Calculated properties

Calculations on tetragonal BaFe2As2 (space group I4/mmm) with DFT-PBE yield a density of states within about 0.2 eV of the Fermi level of 0.703 states/eV per atom. With DFT-PBE, we obtain for TiReSi (space group No. 189) (uniaxial strain ε = +1% along [0001]) a density of states within about 0.2 eV of the Fermi level of 0.253 states/eV per atom, an energy relative to the unstrained cell of 1.157 meV/atom and a uniaxial stress, positive in tension of 2.540 GPa. Calculations on Hf2TiMoN4 (space group R3m) with DFT-PBE yield a density of states within about 0.2 eV of the Fermi level of 0.468 states/eV per atom. Calculations on MoNb2CN2 (space group No. 156) with DFT-PBEsol yield a density of states within about 0.2 eV of the Fermi level of 0.474 states/eV per atom. Calculations on La2CuTiO6 (space group P4/mmm) (at 6 GPa) with DFT-PBEsol yield a density of states within about 0.2 eV of the Fermi level of 0.176 states/eV per atom. Calculations on PtNi3Si4 (space group No. 6) with DFT (LDA) yield a density of states within about 0.2 eV of the Fermi level of 0.285 states/eV per atom. Calculations on HfTa (space group No. 65) (+4.5% shear, axes [001] and [010]) with LAK yield a density of states within about 0.2 eV of the Fermi level of 1.567 states/eV per atom and a mean Fermi velocity of 3.972 10⁵ m/s. Calculations on Ni4GeSi3 (space group No. 6) ((001) biaxial strain, ε = +1.2%) with DFT (LDA) yield a density of states within about 0.2 eV of the Fermi level of 0.258 states/eV per atom, an energy relative to the unstrained cell of 2.929 meV/atom and a mean in-plane stress, positive in tension of 3.498 GPa. In experiments on unstrained Mn2As (P4/nmm), the ordered moment is 3.5 μB (for Mn, neutron powder diffraction). Calculations on Mn2As (space group P4/nmm) (-2.4% uniaxial strain along [110]) with DFT-PBEsol yield a density of states within about 0.2 eV of the Fermi level of 0.668 states/eV per atom, a spin polarisation near the Fermi level of -29.08 %, a largest spin moment on one atom of 2.816 μB, an energy relative to the unstrained cell of 6.054 meV/atom and a uniaxial stress, positive in tension of -5.698 GPa. Calculations on TiMoSeTe3 (space group No. 156) (uniaxial [11-20] strain of -4.5%, laterally clamped) with rev-vdW-DF2 (remark: doubtful) yield a density of states within about 0.2 eV of the Fermi level of 0.359 states/eV per atom and an energy relative to the unstrained cell of 12.54 meV/atom. Calculations on Au2InSnSb2 (space group No. 160) with PBE+D3(BJ) yield a density of states within about 0.2 eV of the Fermi level of 0.434 states/eV per atom. With DFT (LDA), we obtain for NiAsS3 (space group C2/m) (on the lattice of NiPS3) a density of states within about 0.2 eV of the Fermi level of 0.748 states/eV per atom. Calculations on Pd3Ag3Sn2 (space group No. 25) with DFT-PBE yield a density of states within about 0.2 eV of the Fermi level of 0.425 states/eV per atom. With rev-vdW-DF2, we obtain for VMoSi4 (space group No. 22) a density of states within about 0.2 eV of the Fermi level of 0.533 states/eV per atom. With DFT-r2SCAN, we obtain for B2 ruthenium aluminide (space group No. 221) ((001) biaxial strain, ε = -2.4%) a density of states within about 0.2 eV of the Fermi level of 0.717 states/eV per atom, a mean Fermi velocity of 5.965 10⁵ m/s, an energy relative to the unstrained cell of 18.62 meV/atom and a mean in-plane stress, positive in tension of -9.267 GPa. Calculations on BiMnTe3 (space group No. 12) with rev-vdW-DF2 yield a density of states within about 0.2 eV of the Fermi level of 0.301 states/eV per atom and a largest spin moment on one atom of 2.921 μB. With DFT (LDA), we obtain for Zr2CoNiSi4 (space group Pm) (+1.5% biaxial strain in the (001) plane, other dimensions held) a density of states within about 0.2 eV of the Fermi level of 0.356 states/eV per atom. Calculations on quaternary Heusler MnCoNiSn with DFT-PBEsol yield a density of states within about 0.2 eV of the Fermi level of 0.871 states/eV per atom, a mean Fermi velocity of 3.200 10⁵ m/s, a spin polarisation near the Fermi level of -45.19 % and a largest spin moment on one atom of 3.377 μB. With DFT-PBEsol, we obtain for Co2HfSi2 (space group I4/mmm) a density of states within about 0.2 eV of the Fermi level of 0.505 states/eV per atom. Calculations on MgZn3S4 (space group Pm-3m) (at 2.5 GPa) with DFT-PBEsol (remark: doubtful) yield a density of states within about 0.2 eV of the Fermi level of 0.089 states/eV per atom. Experimentally, unstrained VFe (Pm-3m) has an ordered moment of 0.9 μB (for Fe, ordered alloy, sublattice average, slight atomic disorder, neutron diffraction). With DFT-r2SCAN, we obtain for B2 VFe ((001) biaxial strain, ε = -1.5%) (remark: doubtful) a density of states within about 0.2 eV of the Fermi level of 0.891 states/eV per atom, a mean Fermi velocity of 3.675 10⁵ m/s, a spin polarisation near the Fermi level of 25.10 %, a largest spin moment on one atom of 2.316 μB, an energy relative to the unstrained cell of 4.259 meV/atom and a mean in-plane stress, positive in tension of -3.486 GPa. With DFT-PBEsol, we obtain for TaTiRu2Co2 (space group No. 44) (-4.5% equibiaxial strain in (010), other strain components zero) a density of states within about 0.2 eV of the Fermi level of 1.072 states/eV per atom, an energy relative to the unstrained cell of 116.3 meV/atom and a mean in-plane stress, positive in tension of -33.53 GPa. With DFT (LDA), we obtain for ZrV3Si4 (space group No. 6) a density of states within about 0.2 eV of the Fermi level of 0.807 states/eV per atom. Calculations on CuIn4 (space group No. 12) (at a pressure of 1.5 GPa) with RPBE yield a density of states within about 0.2 eV of the Fermi level of 0.428 states/eV per atom.